With HSE06+D3, we obtain for C7H2N2S2F3 [P-1] a volume of 12.8 Å3/atom. Calculations on Y3Pt [Pnma, orthorhombic] (spin-paired calculation) with r²SCAN yield a volume of 27.9 Å3/atom. In the lab, ScSb (Fm-3m) shows a volume of 24.87 Å³/atom (diffraction). With rev-vdW-DF2, we obtain for rock-salt ScSb [Fm-3m] a volume of 25.0 Å3/atom. Calculations on IrAu8 [I4/mmm, tetragonal] with r²SCAN yield a volume of 17.1 Å3/atom. Calculations on K2MnO3 [Cmcm, orthorhombic] with r²SCAN+U yield a volume of 15.2 Å3/atom. With r²SCAN, we obtain for Y3AlN [Pm-3m] a volume of 21.7 Å3/atom. With r²SCAN, we obtain for Y12Cu5Bi [Immm] a volume of 26.3 Å3/atom. Calculations on RbSrBO3 [P213, cubic] with r²SCAN yield a volume of 19.1 Å3/atom. In experiments on Cs2SiP2 (Ibam), the volume is 32.66 Å³/atom (diffraction). With LAK, we obtain for Cs2SiP2 [Ibam, orthorhombic] a volume of 33.7 Å3/atom. Calculations on Sc6Au5Cd [Cmmm] with r²SCAN yield a volume of 19.7 Å3/atom. With r²SCAN, we obtain for TaMoCo6 [P-6m2] a volume of 11.8 Å3/atom. With r²SCAN, we obtain for ordered CdTe0.5Se0.25S0.25 [I-42m, tetragonal] a volume of 30.9 Å3/atom. Calculations on Ag4TeSe2 [P1, triclinic] with r²SCAN yield a volume of 23.4 Å3/atom. In experiments on Li6Zr2O7 (C2/c), the volume is 10.46 Å³/atom (diffraction). Calculations on Li6Zr2O7 [C2/c] with r²SCAN yield a volume of 10.4 Å3/atom. With r²SCAN+rVV10, we obtain for KDy2Cu3S5 [Cmcm, orthorhombic] a volume of 19.7 Å3/atom. Calculations on TlCr3O8 [C2/m, monoclinic] with r²SCAN+U yield a volume of 15.2 Å3/atom. Calculations on Ti3InC2 [P63/mmc] with r²SCAN yield a volume of 13.4 Å3/atom. Calculations on ThRu2B2 [Fddd, orthorhombic] with r²SCAN yield a volume of 14.9 Å3/atom. Calculations on Ti8Sb [I4/mmm] with r²SCAN yield a volume of 17.6 Å3/atom. Calculations on quadruple perovskite LaCu3Cr4O12 with r²SCAN+U yield a volume of 9.8 Å3/atom. Calculations on K4SeI2 [Cmce] with r²SCAN+rVV10 yield a volume of 45.7 Å3/atom. Calculations on Ba2Sc2O5 [Ima2, orthorhombic] with r²SCAN yield a volume of 16.3 Å3/atom. In the lab, CaPd3O4 (Pm-3n) shows a volume of 11.86 Å³/atom (diffraction). With r²SCAN, we obtain for CaPd3O4 [Pm-3n, cubic] a volume of 12.0 Å3/atom. As measured, SrPo (Fm-3m) has a volume of 39.23 Å³/atom (diffraction). With r²SCAN, we obtain for rock-salt SrPo a volume of 40.3 Å3/atom.